## tetragonal TiSn3O6 (#123)
GGA-PBEsol results
volume: 12.6 Å3/atom

## brizziite (NaSbO3)
GGA-PBE results
volume: 13.6 Å3/atom
lab value: volume 12.92 Å³/atom (diffraction)